DFT results

compound & space group & case & experiment & method & remark & result \\
\hline
Tl₂Cu₂GeSe₄ (010) surface & No. 42 & - & - & r²SCAN+rVV10 & about 1.1 eV more on a face of like energy & semilocal electron affinity χ = E_vac − E_C 3.54 eV; semilocal ionization energy 3.77 eV \\
TmFe₂Al & No. 194 & - & - & r²SCAN & - & modulus of rigidity (G) 53 GPa; E-modulus 135 GPa \\
C8F8 & I41/a & - & C8F8 (phase not stated): density = 2.7 g/cm³ & r²SCAN+rVV10 & - & crystallographic density D_x 2.18 g cm⁻³; energy relative to competing phases 330 meV atom⁻¹; cohesive energy 5.24 eV per atom \\
Zn₃₅MoO₃₆ & No. 156 & - & - & r²SCAN & - & mean atomic volume 12.0 Å³/atom \\
Zn₃BeS₄ & No. 121 & - & - & the study of doping limits (r²SCAN, against HSE06's band edges) & - & upper limit of the Fermi level under n-type doping, measured down from the CBM 0.71 eV; p-type dopability limit above the valence band edge -0.20 eV; lower of the n-type and p-type doping limits -0.20 eV \\
HfZr₃O & No. 221 & - & - & r²SCAN & - & elongation of the equilibrium morphology 1; flatness of the Wulff construction 1; Wulff area fraction of the main facet family 47 %; weighted surface energy of the Wulff shape 1.787 J/m2; formation energy E_f of 5 nm NPs -0.916 eV per atom; particle sphericity from the Wulff construction 0.94 \\
Sc₃InS (111) surface & No. 62 & - & - & r²SCAN+rVV10 & - & WF 3.18 eV \\
CuCdAlTe3 & Cc & - & - & r²SCAN & - & mean atomic volume 29.7 Å³/atom \\
Rb₂PdSe₂ & No. 71 & - & - & r²SCAN & - & crystallographic density D_x 4.88 g cm⁻³; energy relative to competing phases -42 meV atom⁻¹; cohesive energy 3.18 eV per atom \\
Fe₃Pd & No. 225 & - & Fe3Pd (Pm-3m): volume = 13.91 Å³/atom (diffraction) & r²SCAN & - & mean atomic volume 12.9 Å³/atom \\
orthoferrite TbFeO₃ & - & - & density = 7.66 g/cm³ (orthorhombic perovskite) & r²SCAN+U & - & crystallographic density D_x 7.69 g cm⁻³; energy relative to competing phases -19 meV atom⁻¹ \\
MgZrO3 & R3c & - & - & HSE06 & without LO-TO splitting & highest Γ-point phonon frequency 752 cm-1 \\
Ru7B3 & P63mc & dilute Ga solute & - & r²SCAN & - & solution enthalpy ΔH_sol of gallium -0.18 eV; Ga solution enthalpy at saturation 0.54 eV; volume change per Ga solute atom -0.1 Å3 \\
BiV₄₇N₂₄ (110) surface & No. 8 & - & - & r²SCAN & - & specific surface energy 2.43 J/m2 \\
LiGeON & No. 29 & - & - & r²SCAN+rVV10 & - & net magnetization 0.00 μB per atom \\
Y3MoO6 & R-3 & - & - & r²SCAN & - & bulk modulus K 160 GPa \\
BiZr₂O₂ & No. 139 & - & - & r²SCAN & - & modulus of rigidity (G) 72 GPa; E-modulus 185 GPa \\
YbMn₂Sb₂ & No. 164 & - & - & r²SCAN & - & E_f -0.63 eV per atom \\
TaPdGa & No. 194 & non-spin-polarized & - & r²SCAN & - & mean atomic volume 15.6 Å³/atom \\
Y₂CuTe & No. 63 & - & - & r²SCAN & - & mean atomic volume 25.6 Å³/atom \\
Ti₂GeC MAX phase & - & - & - & r²SCAN & - & E_f -0.89 eV per atom \\
Ni3Sn & P63/mmc & (0001) surface, no spin & - & PBEsol & - & WF 4.83 eV \\
gamma-TeO2 & P212121 & interstitial Cl & - & the study of a defect in HSE06 (with r²SCAN's lattice and size correction) & - & donor level below the CBM (HSE06) 2.96 eV; defect acceptor ionization energy E_A − E_V calculated with HSE06 1.27 eV; distance of the deepest charge transition level from the closer band edge, calculated with HSE06 1.27 eV \\
HgPb₄ (0001) surface & No. 166 & - & - & RPBE & relaxed again to a volume 8% larger than its try's & adsorption energy of atomic nitrogen at the GGA-RPBE level 1.94 eV \\
Ag2PbHgSe2S2 & C2 & (201) surface & - & r²SCAN+rVV10 & - & specific surface energy 0.39 J/m2 \\
V₂₀FeSi₄C₇ & No. 35 & - & - & r²SCAN & - & mean atomic volume 10.9 Å³/atom \\
cubic double perovskite strontium aluminum niobate & - & - & - & r²SCAN+rVV10 & - & mean atomic volume 11.7 Å³/atom \\
TlV₃O₈ & No. 11 & - & - & r²SCAN & - & E_f -2.34 eV per atom \\
Hf₃ZrC₂ & No. 166 & - & - & r²SCAN+rVV10 & - & bulk modulus K 151 GPa \\
W3Ru5B2 & P2/m & no spin & - & r²SCAN & - & E_f -0.13 eV per atom \\
Ag₂HgSiSeS₃ & No. 8 & - & - & HSE06 & - & calculated smallest direct band-gap energy E_g,dir 1.54 eV; calculated E_g^SOC 1.34 eV; crystallographic density D_x 5.50 g cm⁻³; energy relative to competing phases 26 meV atom⁻¹ \\
WHg₇As₁₆ & No. 1 & - & - & r²SCAN+rVV10 & - & crystallographic density D_x 7.63 g cm⁻³; energy relative to competing phases 207 meV atom⁻¹; cohesive energy 2.41 eV per atom; D(E_F) 0.22 per eV per atom \\